hybrid DFT (HSE06) run on rhombohedral Cs₂RbAg₃As₂ in R-3m, rhombohedral finished: theoretical band gap Eg = 2.1 eV
hybrid DFT (HSE06) run on monoclinic Ag₂HgGeS₃Te in Cm, monoclinic finished: theoretical band gap Eg = 0.9 eV
DFT (LDA) run on HfTiPt2S8 in P2/m finished: theoretical band gap Eg = 0.5 eV
hybrid DFT (HSE06) run on monoclinic MgBe₂Se₃(010) in Cc, monoclinic, film thickness 11.5 Å finished: theoretical band gap Eg = 3.7 eV
DFT (r2SCAN) run on monoclinic Ti₃InN(010) in C2/m, monoclinic, film thickness 4.1 Å finished: theoretical band gap Eg = 0.0 eV
DFT (r2SCAN) run on monoclinic Bi₃PS₃(010) in P2₁/m, monoclinic, film thickness 4.1 Å finished: theoretical band gap Eg = 1.2 eV
HSE06+D3 run on triclinic HfZrSe₄I₄ in P1, triclinic finished: theoretical band gap Eg = 2.0 eV
hybrid DFT (HSE06) run on Ti5Si in R32, (10-10) surface, 5.7 Å film finished: theoretical band gap Eg = 0.0 eV
DFT (PBEsol) run on BaSn2O3 in Imma, (001) surface, 5.1 Å film finished: theoretical band gap Eg = 1.4 eV
DFT (PBEsol) run on D019 Ti3Sn in P63/mmc, (10-10) surface, 5.1 Å film finished: theoretical band gap Eg = 0.0 eV
MS0 run on monoclinic Sb₄Te₃ in C2/m, monoclinic finished: theoretical band gap Eg = 0.0 eV
DFT (PBEsol) run on orthorhombic CsPbI₂Cl in Pmn2₁, orthorhombic finished: theoretical band gap Eg = 2.6 eV
hybrid DFT (HSE06) run on NaLiReI6 in P312 (remark: not the ground state) finished: theoretical band gap Eg = 2.2 eV
mBJ run on monoclinic In₂Al₂BP₅ in Cm, monoclinic finished: theoretical band gap Eg = 1.4 eV
hybrid DFT (HSE06) run on Ru2Ir2CuAl3 in R-3m finished: theoretical band gap Eg = 0.0 eV
hybrid DFT (HSE06) run on tetragonal CoPtNi₃Al₃ in P4mm, tetragonal finished: theoretical band gap Eg = 0.0 eV
AM05 run on CsGaBr4 in Pnma, (001) surface, 10.0 Å film finished: theoretical band gap Eg = 3.5 eV
hybrid DFT (HSE06) run on monoclinic Pd₈Si₂P(110) in C2/m, monoclinic, film thickness 3.9 Å finished: theoretical band gap Eg = 0.0 eV
HSEsol run on LaNbO4 in Cmc21, (110) surface, 7.6 Å film finished: theoretical band gap Eg = 5.0 eV; vs lab value: bulk LaNbO4 (monoclinic fergusonite, C2/c): band gap = 4.35 eV (powder, UV-vis diffuse reflectance)
hybrid DFT (HSE06) run on monoclinic Sc₃SiSe₂(010) in C2/c, monoclinic, film thickness 17.2 Å finished: theoretical band gap Eg = 0.0 eV
r²SCAN+rVV10 run on monoclinic NiAuSn₄(001) in P2₁/c, monoclinic, film thickness 9.9 Å finished: theoretical band gap Eg = 0.0 eV
HSE06+D3(BJ) run on monoclinic Sb₃AsSe₈ in Cm, monoclinic finished: theoretical band gap Eg = 1.0 eV
DFT (PBEsol) run on monoclinic VSiO₃(001) in C2/c, monoclinic, film thickness 5.0 Å (remark: not the ground state) finished: theoretical band gap Eg = 0.0 eV
DFT (r2SCAN) run on monoclinic CaLaCuTe₃ in P2₁/m, monoclinic finished: theoretical band gap Eg = 0.7 eV
HSE12 run on monoclinic In₂AlAs₂Sb(010) in Cm, monoclinic, film thickness 10.8 Å finished: theoretical band gap Eg = 1.6 eV
DFT (PBEsol) run on TaMoN2 in P-3m1, (11-20) surface, 4.3 Å film finished: theoretical band gap Eg = 0.0 eV
HSEsol run on orthorhombic CrCuMn₂O₄F₄ in Immm, orthorhombic (remark: doubtful) finished: theoretical band gap Eg = 0.4 eV
HISS run on Hf6CN2 in P-31m, (11-20) surface, 11.1 Å film finished: theoretical band gap Eg = 0.0 eV
BLYP run on MgScAg10 in Imm2 finished: theoretical band gap Eg = 0.0 eV
vdW-DF-cx run on Pd2AsTe in P21/c, (100) surface, 8.1 Å film finished: theoretical band gap Eg = 0.0 eV
hybrid DFT (HSE06) run on cubic MgRuCoSi(110) in F-43m, cubic, film thickness 10.3 Å finished: theoretical band gap Eg = 0.0 eV
r²SCAN+SOC run on rhombohedral SrAu₂Cu(10-10) in R-3m, rhombohedral, film thickness 10.2 Å finished: theoretical band gap Eg = 0.0 eV